When B (R-3m) is measured, the volume is 7.32 Å³/atom (diffraction). According to CHGNet 0.3.0 (machine-learned potential), α-B has a volume of 7.3 Å³ per atom.

At the rMS-RPBEl level, the (100) face of yttrium zinc rhodium germanide YZnRhGe2 (space group I-4m2) (film 6.0 angstroms in thickness) shows a work function of 4.06 eV.

According to DFT-r2SCAN, Cd_Al in Y-Pd-Al compound YPd2Al (space group P63/mmc) (substitution level 1/8) has a density of states within about 0.4 eV of the Fermi level of 0.515 states/eV per atom.

In the lab, YVO4 (I41/amd) shows a refractive index of 2.1 (tetragonal, single crystal, average index). According to HSE06+BSE, YVO4 (space group I41/amd) has a binding energy of the lowest direct exciton of 1.065 eV, an energy of the lowest bright exciton of 4.043 eV and a refractive index at 589 nm with excitons of 2.105.